With HSE06 hybrid DFT, we obtain for AsCa2Rh3 (space group R-3m) (biaxially strained by +0.5% in the (0001) plane) a computed band gap of 0.00 eV. Calculations on AsGa3PSb (space group Imm2) (same cell size and shape as Al3PAsSb) with HSE06 hybrid DFT yield a computed band gap of 1.00 eV. Calculations on AlCuOS (space group P2/m) with DFT-LDA yield a computed band gap of 0.48 eV. With HISS, we obtain for MnTe4Ti (space group P-3m1) (P = 1 GPa) a computed band gap of 0.00 eV. With TASK, we obtain for SbSeCl (space group P21/m) a computed band gap of 1.65 eV. Calculations on BaSi2SnZn (space group I-4m2) with rev-vdW-DF2 yield a computed band gap of 0.00 eV. With GW (G0W0@HSE06), we obtain for AuCaSbSr (space group F-43m) (ε_[100] = +1.5%, uniaxial) a computed band gap of 0.67 eV. Calculations on niobium(V) oxide (space group Fdd2) with HSE06 hybrid DFT yield a computed band gap of 5.51 eV. Experiment gives Nb2O5 (Pbam) a band gap of 3.35 eV (powder, diffuse reflectance). With MS-PBEl, we obtain for α-titanium (space group P63/mmc) (ε_[0001] = +1%, uniaxial) a computed band gap of 0.00 eV. In experiments on unstrained Ti (P63/mmc), the band gap is 0 eV (a metal, no gap). With HSE06 hybrid DFT, we obtain for AlAsBN (space group R3m) (biaxially strained by -1% in the (11-20) plane) a computed band gap of 0.95 eV. Calculations on Y3LiAl3Ge2 (space group P-62m) with DFT (PBEsol) yield a computed band gap of 0.00 eV. With DD-r²SCANH+SOC, we obtain for Y2Se3 (space group R-3c) a computed band gap of 3.17 eV. Calculations on zircon-type hafnium silicate (biaxially strained by +3% in the (001) plane) with MGGAC yield a computed band gap of 5.84 eV. Experimentally, unstrained HfSiO4 (amorphous) has a band gap of 6.0 eV. Calculations on Bi2S2Te (space group C2/m) (-0.75% uniaxial strain along [100]) with HSE06+D3(BJ) yield a computed band gap of 1.64 eV. Calculations on Ba5In (space group P4/mmm) with HSE12 yield a computed band gap of 0.00 eV. With DFT-LDA, we obtain for NOP (space group Cc) (+3% (001) biaxial strain, out-of-plane dimension fixed) a computed band gap of 4.90 eV. Calculations on Al3As3In2Sb2 (space group R3m) with rSCAN yield a computed band gap of 0.00 eV. With sX-LDA, we obtain for WZ indium arsenide (biaxially strained by -3% in the (0001) plane) a computed band gap of 0.16 eV. In the lab, InAs (wurtzite, P63mc) shows a band gap of 0.48 eV (nanostructure, 10 K, polarized photocurrent spectroscopy). Calculations on Nb3V2 (space group Fmmm) with HSE12 (remark: doubtful: it relaxed to a cell whose proportions differ from the given one's by over 8%) yield a computed band gap of 0.00 eV. With HISS, we obtain for C2LaNSc2 (space group P-3m1) a computed band gap of 0.00 eV. Calculations on GeTiV (space group I4/mmm) with r²SCAN-L yield a computed band gap of 0.00 eV. Calculations on Ag4Au4Ge (space group I4/mmm) with MS-B86bl yield a computed band gap of 0.00 eV. With DD-RSH-CAM, we obtain for O2RbSb (space group C2/c) a computed band gap of 4.45 eV. With rVV10, we obtain for hexagonal boron nitride (+3.6% shear, axes [11-20] and [0001]) a computed band gap of 4.13 eV. As measured, unstrained BN (hexagonal, P63/mmc) has a band gap of 5.97 eV (single crystal). With HLE16, we obtain for Cl5Cs2In (space group I4mm) a computed band gap of 4.29 eV. Calculations on CsCl-type MnRh with HSE06 hybrid DFT (remark: not the ground state) yield a computed band gap of 0.00 eV. With HSE06 hybrid DFT, we obtain for Pd2AuAl (space group P4/mmm) a computed band gap of 0.00 eV. Calculations on CaN6 (space group Fddd) with DFT (PBEsol) yield a computed band gap of 3.43 eV. Calculations on CdSSeZn (space group P3m1) (biaxially strained by -2.4% in the (0001) plane) with DFT-LDA yield a computed band gap of 1.00 eV. In the lab, Cd0.5Zn0.5S0.5Se0.5 (wurtzite, P63mc) shows a band gap of 2.43 eV (film, 300 K, optical transmission). With HSE06 hybrid DFT, we obtain for Cd2K2SnTe4 (space group C2/m) a computed band gap of 1.48 eV. With HSE06 hybrid DFT, we obtain for Al4CuZn (space group I41/amd) a computed band gap of 0.00 eV. Calculations on AsIn5P2Sb2 (space group R3m) with BLYP yield a computed band gap of 0.00 eV.